First-principles data

- fluorite-type CoSi2(110) surface in Fm-3m, no. 225, no spin: r²SCAN workfunction 5.00 eV [lab value: CoSi2 (Fm-3m): work function = 4.77 eV (photoemission in ultrahigh vacuum)]
- WRh4Zn3 in P4/mmm: r²SCAN calculated energy band gap 0.00 eV
- Y3Zr2N4 in P-3m1, neutral N vacancy: r²SCAN change in net magnetic moment per vacancy 0.07 μB
- Fe-Co compound Fe2Co13 in P-1, no. 2, (-113) slab: r²SCAN r²SCAN adsorption energy E_ads of molecularly adsorbed NH3 -0.96 eV
- ErVO4 (erbium vanadium oxide) in I41/a, no. 88: r2SCAN+rVV10 E_form -3.36 eV/atom
- Sr-Sn compound SrSn3 in R-3m, no. 166, face: (0 0 1): PBEsol surface energy of the most stable (001) termination 0.45 J/m2, work function Φ of the (001) surface (lowest-energy termination) 3.50 eV
- Hf2Nb2C3 (hafnium niobium carbide) in R-3m, no. 166, (0001) slab: PBEsol workfunction 4.59 eV
- ZnCd16Mg7Se16S8 in Pm, no. 6: HSEsol mean atomic volume 25.8 Å3/atom
- Fe-Al compound Fe7Al12 in P-1, no. 2, (10-1) slab: r²SCAN surface energy 1.74 J/m2
- Tl7AgSn8P8S32 in P1: HSEsol magnetic moment 0.00 μB/atom
- Ba24FeSn7O40 (barium iron tin oxide) in C2, no. 5, (021) slab: r²SCAN surface energy 0.62 J/m2
- PdSnS in P213, temperature: 300: Boltzmann equation in PET-MAD, on a structure that the potential relaxed and DFT didn't relative coherence contribution to the lattice thermal conductivity at room temperature (BTE, machine-learned potential) 0.78 %, relative contribution of four-phonon processes to the scattering of heat-carrying modes at room temperature, from the Boltzmann transport equation with a machine-learned potential 5.3 %, mean free path above which phonons carry half of the heat at room temperature (Boltzmann transport, machine-learned potential) 151.7 nm, BTE-calculated a-axis lattice thermal conductivity κ_L at room temperature using a machine learning potential (MLP) 12.61 W/(m·K), κ_L along b at room temperature (BTE, MLIP) 12.61 W/(m·K), lattice thermal conductivity κ_L in the c direction at room temperature from the phonon BTE with a machine learning interatomic potential 12.61 W/(m·K)
- AlB2-type VB2 in P6/mmm, no. 191: r2SCAN, for its lowest face surface energy 2.15 J/m2, work function 4.68 eV [lab value: work function = 3.88 eV (probably effective work function, type uncertain, thermionic emission)]
- Dy2MgTiO6 (dysprosium magnesium titanium oxide) in P21/c, no. 14, neutral V_O center, O-rich: r2SCAN0 defect formation enthalpy ΔH_f 6.89 eV
- Pt5TlSi (platinum thallium silicide) in P4/mmm, no. 123: r²SCAN shear modulus G 60 GPa, modulus of elasticity 165 GPa
- La2MgO2Se2 in Ibam: a fit to the RPA's screening (on r2SCAN's bands) range-separation parameter μ 1.26 Å⁻¹
- Zr2BN in Cmcm, no. 63: r²SCAN mean atomic volume 12.9 Å3/atom
- Hf2Fe3Si (hafnium iron silicide) in P63/mmc, no. 194, (10-12) slab: r²SCAN surface energy 2.63 J/m2
- ordered Hf2.5Zr0.5N2 in C2/m, no. 12: r2SCAN+rVV10 crystallographic density D_x 12.43 g/cm³, signed distance to the hull of all other phases (positive above) 77 meV/atom, energy of cohesion 7.46 eV/atom, electronic density of states at the Fermi level N(E_F) 0.42 per eV per atom
- Dy2Sc3S6 (dysprosium scandium sulfide) in C2/m, no. 12: r²SCAN elongation of the Wulff polyhedron 1.02, particle flatness (Wulff model) 1.002, area fraction of the dominant facet family in the Wulff shape 66 %, surface energy weighted by Wulff facet area fractions 0.64 J/m2, E_f of a 5 nm nanoparticle -2.156 eV/atom, sphericity Ψ of the equilibrium particle shape 0.81
- Nb3N in Pnma, (101) surface: r²SCAN surface energy 2.51 J/m2
- double perovskite TaLa2NaO6: r²SCAN bulk modulus K 109 GPa
- Cs2TcI4Cl2 in I4/mmm: r2SCAN+rVV10 magnetic moment 0.00 μB/atom
- orthorhombic MgKCl3: r2SCAN+rVV10 E_form -2.29 eV/atom